{"compound": "In2Ge2O7", "space_group": "Fd-3m", "method": "DFT (PBE)", "calculated maximum bandgap in the neighbourhood of the Fermi energy [eV]": 1.082, "calculated electronic gap between occupied and empty levels [eV]": 1.082, "experimental value": "In2Ge2O7 (C2/m): band gap = 4.43 eV"}
{"compound": "Zr3N4", "space_group": "I41/amd", "system": "neutral N vacancy, 28-atom cell", "method": "DFT (PBE)", "calculated maximum bandgap in the neighbourhood of the Fermi energy [eV]": 0.654, "calculated electronic gap between occupied and empty levels [eV]": 0.000, "experimental value": "undoped Zr3N4 (cubic (c-Zr3N4), I-43d): band gap = 1.6 eV"}
{"compound": "PtS-type PtO", "method": "r2SCANh", "calculated maximum bandgap in the neighbourhood of the Fermi energy [eV]": 0.509, "calculated electronic gap between occupied and empty levels [eV]": 0.509, "experimental value": "PtO (phase not stated): band gap = 1.3 eV (anodic passive film on the metal)"}
{"compound": "AgAuF₄", "space_group": "I4/mcm, No. 140", "system": "Zn at the Ag position, 1 in 4", "method": "revTPSS", "calculated maximum bandgap in the neighbourhood of the Fermi energy [eV]": 0.628, "calculated electronic gap between occupied and empty levels [eV]": 0.000}
{"compound": "ordered Cd₀.₇₅Zn₀.₂₅S", "space_group": "P3m1, No. 156", "system": "neutral vacant Cd site (site 3 of 3), under -2.4% of biaxial strain in the (0001) plane (on the ordered crystal's own axes), 32-atom cell", "method": "DFT-LDA", "calculated maximum bandgap in the neighbourhood of the Fermi energy [eV]": 1.122, "calculated electronic gap between occupied and empty levels [eV]": 0.000}
{"compound": "ScInGa₂O₆", "space_group": "R3, No. 146", "system": "neutral antisite Ga on the Sc sublattice, 40-atom cell", "method": "PW91", "calculated maximum bandgap in the neighbourhood of the Fermi energy [eV]": 2.598, "calculated electronic gap between occupied and empty levels [eV]": 2.598}
{"compound": "BiSbTe₃", "system": "two-dimensional (2D) nanosheet", "method": "PBE+rVV10L", "calculated maximum bandgap in the neighbourhood of the Fermi energy [eV]": 0.808, "calculated electronic gap between occupied and empty levels [eV]": 0.808}
{"compound": "ordered Hf₀.₅Zr₀.₅O₂", "space_group": "I4₁/a, No. 88", "system": "neutral Hf interstitial, 24-atom cell", "method": "DFT (r2SCAN)", "calculated maximum bandgap in the neighbourhood of the Fermi energy [eV]": 2.774, "calculated electronic gap between occupied and empty levels [eV]": 0.725}
{"compound": "Si₄N₄SO", "space_group": "Cm, No. 8", "system": "neutral vacant N site (site 2 of 2), 30-atom cell", "method": "DFT (PBE)", "calculated maximum bandgap in the neighbourhood of the Fermi energy [eV]": 1.321}
{"compound": "ordered MoS₁.₅Se₀.₅", "space_group": "P3m1, No. 156", "system": "P at the S position (site 1 of 3), 8.33% P", "method": "PBE+D3(BJ)", "remark": "doubtful", "calculated maximum bandgap in the neighbourhood of the Fermi energy [eV]": 0.478, "experimental value": "MoS1.5Se0.5 (alloy, P63/mmc): optical gap = 1.79 eV (1 layer, photoluminescence)"}